PBEsol predicts that KLaTe2 (space group R-3m) (remark: without LO-TO splitting) has a top zone-centre optical mode of 146 1/cm.
PET-OMAD-S (machine-learned potential) gives Ta3Mo (space group P4/mmm) (-2.25% biaxial strain in the (001) plane, other dimensions held) (remark: without LO-TO splitting) a top zone-centre optical mode of 226 1/cm.
r2SCAN predicts that NiAs-type SnCu (-0.5% uniaxial strain along [0001]) (remark: without LO-TO splitting) has a top zone-centre optical mode of 237 1/cm.
PBE predicts that GaAlO3 (space group R3m) (on the lattice of InAlO3) (remark: without LO-TO splitting) has a top zone-centre optical mode of 551 1/cm.
PBEsol predicts that YGaAl2N4 (space group Cm) (remark: without LO-TO splitting) has a top zone-centre optical mode of 719 1/cm.
PBEsol predicts that α-Zr (remark: without LO-TO splitting) has a top zone-centre optical mode of 162 1/cm.
r2SCAN gives ordered Si0.625Ge0.375 (space group P-43m) (at 1 GPa) (remark: without LO-TO splitting) a top zone-centre optical mode of 480 1/cm.
PBE+D3(BJ) gives Sc2Se2Te (space group R3m) (-1% biaxial strain in the (0001) plane) (remark: without LO-TO splitting) a top zone-centre optical mode of 280 1/cm.
PBEsol predicts that cubic TlI (remark: without LO-TO splitting) has a top zone-centre optical mode of 33 1/cm. In the lab, it shows a zone-centre TO phonon of 53 cm⁻¹ (CsCl type, infrared absorption).
SevenNet-0 (machine-learned potential) predicts that MgZn5O6 (space group R3) (remark: without LO-TO splitting) has a top zone-centre optical mode of 520 1/cm.
PET-OMAD-S (machine-learned potential) gives Ga2BC2 (space group I4/mmm) (remark: without LO-TO splitting) a top zone-centre optical mode of 1522 1/cm.
SevenNet-l3i5+D3(BJ) (machine-learned potential) gives Ga4TeSe2S (space group P3m1) (remark: without LO-TO splitting) a top zone-centre optical mode of 291 1/cm.
MACE-MPA-0 (machine-learned potential) predicts that NbV3O8 (space group Cmmm) (remark: without LO-TO splitting) has a top zone-centre optical mode of 723 1/cm.
PET-OMAD-S (machine-learned potential) predicts that Ti2VTa2C5 (space group R-3m) (remark: without LO-TO splitting) has a top zone-centre optical mode of 707 1/cm.
PBEsol predicts that K4ZnP2 (space group R-3m) (remark: without LO-TO splitting) has a top zone-centre optical mode of 414 1/cm. In experiments on it, the highest zone-centre phonon is 415 cm⁻¹ (powder, far-infrared absorption).
GFN1-xTB (tight binding) predicts that ordered In0.5Ga0.5P0.5As0.5 (space group P3m1) (-2.4% biaxial strain in the (0001) plane) (remark: without LO-TO splitting) has a top zone-centre optical mode of 336 1/cm.